We ran PBEsol on IrRh2Co3 in Cm, No. 8 and found that its E_f is 0.05 eV atom⁻¹.
We ran LDA on ordered GaP0.4As0.4Sb0.2 in Imm2, No. 44 and found that its E_f is -0.30 eV atom⁻¹.
When GeIn2S2Te2 in I-4m2 is calculated with PBEsol, the E_f is -0.18 eV atom⁻¹.
We ran PET-OMat-S (machine-learned potential) on ordered CdSnS1.5Te0.5 in P3m1, No. 156 and found that its E_f is -0.37 eV atom⁻¹.
We ran r2SCAN on BaAl2SnO6 in R32, No. 155 and found that its E_f is -2.60 eV atom⁻¹.
We ran PBEsol on tantalum tetratelluride in P4/mcc, No. 124 and found that its E_f is -0.26 eV atom⁻¹.
In experiments on Si3N4 (Fd-3m), the formation enthalpy is -776 kJ/mol, or -1.149 eV/atom (powder, oxide melt drop solution calorimetry). We ran r2SCAN on spinel silicon nitride and found that its E_f is -1.12 eV atom⁻¹.
When La4N2Te3 in Pnnm, No. 58 is calculated with PBE, the E_f is -1.58 eV atom⁻¹.